* AuNiPdSn in P3m1, +1.2% biaxial strain in the (11-20) plane: PBEsol average volume per atom 17.7 A^3/atom
* HfGe3O8 in P2/m: PBE CBM effective mass 0.26 m₀
* InScZnO4 in R3m, +2% biaxial strain in the (0001) plane: SevenNet-l3i5 (machine-learned potential) energy relative to the unstrained structure 8.695 meV/atom, average in-plane stress (tensile positive) 5.118 GPa
* Y$_{2}$HfZrO$_{7}$ in Cm: LAK directional harmonic mean hole mass ⟨1/m$_{h}$*⟩⁻¹ 1.805 m₀
* Nb5VN3 in Cm, +0.75% biaxial strain in the (001) plane: PBE lattice parameter a 5.276 Å, b lattice parameter 9.187 Å, unit-cell edge length c 4.897 Å, mass density 7.803 g cm⁻³, average nearest-neighbor distance 2.111 Å, shortest Nb–neighbor distance in the first coordination shell 2.135 Å
* V$_{4}$Co$_{11}$Si$_{5}$ in R$\bar{3}$m: PBE maximum local spin moment 1.390 μB
* wurtzite CdTe in P63mc: revPBE average volume per atom 37.1 A^3/atom; vs lab value: CdTe (F-43m): volume 34.01 Å³/atom (diffraction)
* RhCuAl$_{2}$ in C2/m: PBE (remark: doubtful: it includes the strain energy of another functional's geometry) ΔH$_{f}$ -0.45 eV atom⁻¹
* Ti$_{2}$CO in R$\bar{3}$m, +2% biaxial strain in the (11-20) plane, other dimensions held: PBEsol average DOS within approximately ±0.2 eV of the Fermi level 0.434 states/eV per atom, average in-plane stress (tensile positive) 10.43 GPa
* Ge$_{3}$N$_{2}$ in R3m: r2SCAN+rVV10 average DOS within approximately ±0.2 eV of the Fermi level 0.228 states/eV per atom
* cubic PbTiO3 in Pm-3m: PBEsol (remark: doubtful) CBM effective mass 0.65 m₀
* ordered AlP$_{0.5}$As$_{0.5}$ in P3m1, +3.6% shear strain between [0001] and [1-100]: GLLB-SC directional harmonic mean hole mass ⟨1/m$_{h}$*⟩⁻¹ 0.411 m₀
* Pd$_{3}$Ni$_{4}$ in R$\bar{3}$m, no spin: WC (remark: doubtful: it includes the strain energy of another functional's geometry) total energy relative to the FM-initialised calculation 72.15 meV per Ni atom
* Sb$_{2}$S$_{3}$ (diantimony trisulfide), isolated sheet: PBEsol directional harmonic mean hole mass ⟨1/m$_{h}$*⟩⁻¹ 2.207 m₀
* RuCo in Cmmm: PBE average DOS within approximately ±0.2 eV of the Fermi level 1.542 states/eV per atom, average Fermi velocity 3.383 10⁵ m/s, spin polarization P close to the Fermi level -17.09 %, maximum local spin moment 1.754 μB
* K$_{3}$ZnCl$_{5}$ in I4/mcm: PBE calculated lowest direct bandgap 4.435 eV
* Pd$_{3}$Bi$_{2}$S$_{2}$ in R$\bar{3}$m, +3.6% shear strain between [0001] and [1-100]: PBEsol average nearest-neighbor distance 2.478 Å, shortest Bi–neighbor distance in the first coordination shell 2.785 Å, d$_{max}$ from Bi to its first coordination shell 3.026 Å
* Sn$_{3}$S$_{5}$Se in P3m1: PET-OMat-S+D3(BJ) (machine-learned potential) elastic stiffness coefficient c$_{44}$ 7.21 GPa, Poisson's ratio from the Hill-averaged bulk and shear moduli 0.283
* PbSrSn$_{2}$Se$_{6}$ in Imm2: PBEsol average DOS within approximately ±0.2 eV of the Fermi level 0.267 states/eV per atom
* HfZrTaN$_{3}$ in P3m1: PBEsol ΔH$_{f}$ -1.69 eV atom⁻¹
* Au4CuIn2Sn in Pmm2, at 4 GPa: r2SCAN lattice parameter a 3.401 Å, b lattice parameter 4.310 Å, unit-cell edge length c 10.45 Å, mass density 13.01 g cm⁻³, average nearest-neighbor distance 2.735 Å, shortest In–neighbor distance in the first coordination shell 2.621 Å
* Fe$_{5}$Pd in P$\bar{3}$m1: MACE-MPA-0 (machine-learned potential) (remark: not the ground state; without LO-TO splitting) top zone-centre optical mode 185 1/cm
* VBrCl in Cm, +1% uniaxial strain along [100]: optB88-vdW maximum local spin moment 2.736 μB
* HfSeTe, isolated sheet, +4.8% biaxial strain in its plane: PBEsol calculated energy gap 0.27 eV